Simulation summary

We ran DFT-HSE06 on AgCa2F8La (space group I4/mmm) and found that its computed E_g is 5.55 eV.
We ran G0W0 with spin-orbit coupling on Ga2HgSe3 (space group Pmma) and found that its computed E_g is 1.00 eV.
We ran DFT-r2SCAN on Ni3RhSi4 (space group Pmn21) and found that its computed E_g is 0.00 eV.
We ran r²SCAN+rVV10 on GeSbTe3 (space group R3m) and found that its computed E_g is 0.00 eV.
When Ba2BiLuO6 (space group R-3) is calculated with r²SCANh, the computed E_g is 3.32 eV.
We ran DFT-HSE06 on ordered ZnSe0.2S0.8 (space group I-4m2) and found that its computed E_g is 2.96 eV.
We ran r²SCANh on BiCaO5Ta (space group P21/c) and found that its computed E_g is 3.78 eV.
We ran an optimally tuned hybrid with spin-orbit coupling on Zn3Mo2O9 (space group P21/m) and found that its computed E_g is 5.39 eV.
When ordered Cd0.75Zn0.25Se (space group P-43m) is calculated with G0W0 with spin-orbit coupling, the computed E_g is 1.73 eV.
We ran DFT-HSE06 on tetragonal strontium magnesium tungstate and found that its computed E_g is 4.56 eV. Experimentally, it has an optical gap of 3.6 eV (at room temperature, from the onset of optical absorption).
When CNTi4 (space group P21/c) is calculated with DFT-r2SCAN, the computed E_g is 0.00 eV.
When Ca2Ge3O8 (space group C2/m) is calculated with DFT-r2SCAN, the computed E_g is 3.83 eV.
When ordered PbZr0.5Ti0.5O3 (space group I4mm) is calculated with r²SCANh, the computed E_g is 3.36 eV.
When Mg2RuSi2 (space group Immm) is calculated with DFT-r2SCAN, the computed E_g is 0.00 eV.
When galena (lead(II) sulfide) (space group Fm-3m) is calculated with DFT-HSE06, the computed E_g is 0.87 eV. Experiment gives it a band gap of 0.4 eV (bulk).
When Cd2Si2As3P (space group C2) is calculated with DD-r²SCANH with spin-orbit coupling, the computed E_g is 1.78 eV.
We ran DFT-r2SCAN on In2S3SeZn (space group P2/m) and found that its computed E_g is 1.66 eV.
We ran DFT-r2SCAN on O3SrZn2 (space group Pmn21) and found that its computed E_g is 2.07 eV.
When O12P4RbSc (space group C2/c) is calculated with DFT-HSE06, the computed E_g is 6.64 eV.
We ran DFT-HSE06 on Ra4Al2O7 (space group P21/c) and found that its computed E_g is 4.65 eV.
We ran DFT-HSE06 on ordered Ba0.8Sr0.2O (space group R-3m) and found that its computed E_g is 3.46 eV.
We ran DD-RSH-CAM with spin-orbit coupling on O6TeY2 (space group P212121) and found that its computed E_g is 6.92 eV.
We ran r²SCANh on In2BP3O12 (space group P63/m) and found that its computed E_g is 5.89 eV.
When AsSc2Te (space group R-3m) is calculated with r²SCAN+rVV10, the computed E_g is 0.00 eV.